SbFeO2F2 (C2/c), -1% biaxial strain in the (100) plane
functional: PBEsol
volume: 12.9 Å³/atom
lab value: unstrained SbFeO2F2 (C2/c): volume = 13.15 Å³/atom (293 K, diffraction)

trigonal LiAg2Cl2Br (P3m1, trigonal), +3% biaxial strain parallel to (0001)
functional: PBEsol
volume: 20.5 Å³/atom

orthorhombic PtIrTa5Nb (Pmm2, orthorhombic)
functional: r2SCAN
volume: 17.1 Å³/atom

tetragonal MgH2 (P42/mnm, tetragonal), under 16 GPa
functional: PBE
volume: 8.2 Å³/atom

cubic HfMgO3 (Pm-3m, cubic)
functional: AM05
volume: 13.3 Å³/atom

BaSrPt10 (P6/mmm), +2% biaxial strain in the (0001) plane
functional: PET-MAD-S 1.6 (machine-learned potential)
volume: 19.4 Å³/atom

orthorhombic AlCuTi2 (Cmmm, orthorhombic), under 6 GPa
functional: MACE-MPA-0 (machine-learned potential)
volume: 14.6 Å³/atom

rhombohedral SnMg2GeO6 (R3, rhombohedral)
functional: rigid-ion Morse (force field)
volume: 10.4 Å³/atom

tetragonal ordered ZnS0.5Se0.5 (P-4m2, tetragonal)
functional: PBEsol
volume: 20.7 Å³/atom

orthorhombic ZnNaHCl2 (Pmmm, orthorhombic), under 5 GPa
functional: PBE
volume: 16.0 Å³/atom

orthorhombic Bi2HfSrSb2 (Aem2, orthorhombic), +3% biaxial strain parallel to (100)
functional: PBEsol
volume: 30.1 Å³/atom

tetragonal IrLaRbO4 (I4mm, tetragonal)
functional: MACE-MPA-0 (machine-learned potential)
volume: 14.7 Å³/atom

Ta3Mo5 (Pmmm), -1.5% biaxial strain in the (010) plane
functional: EAM (force field)
volume: 16.1 Å³/atom

orthorhombic ordered Sn0.25Si0.25Ge0.5 (Fmm2, orthorhombic)
functional: optB88-vdW
volume: 27.7 Å³/atom

CoAuSi2 (Pmn21), -3.6% uniaxial strain along [100]
functional: SevenNet-0 (machine-learned potential)
remark: doubtful: it relaxed to a cell whose proportions differ from the given one's by over 8%
volume: 14.1 Å³/atom

GeSnS3Se (P3m1), -4.5% biaxial strain in the (0001) plane
functional: PBE+D3(BJ)
volume: 20.3 Å³/atom

monoclinic Cu5Ni (C2/m, monoclinic), -1.5% biaxial strain parallel to (001)
functional: LDA
volume: 10.7 Å³/atom

BaZr3O6 (R32), at 5 GPa
functional: PET-MAD-S 1.6+D3(BJ) (machine-learned potential)
volume: 13.2 Å³/atom

Ge2SiC (Pmm2)
functional: PBE
volume: 16.3 Å³/atom

LuTiSi (P4/nmm)
functional: PBE
volume: 19.5 Å³/atom

LiAuO (Fddd), at 10 GPa
functional: PBE
volume: 11.9 Å³/atom

HfSSe (P3m1), -1.5% uniaxial strain along [1-100]
functional: LDA
volume: 21.7 Å³/atom

delafossite CuAlO2 (R-3m), +1.2% biaxial strain in the (0001) plane
functional: rigid-ion Morse (force field)
volume: 10.1 Å³/atom
lab value: unstrained CuAlO2 (R-3m): volume = 10.04 Å³/atom (diffraction)

trigonal Fe8NbHf3 (P3m1, trigonal)
functional: PBE
volume: 13.9 Å³/atom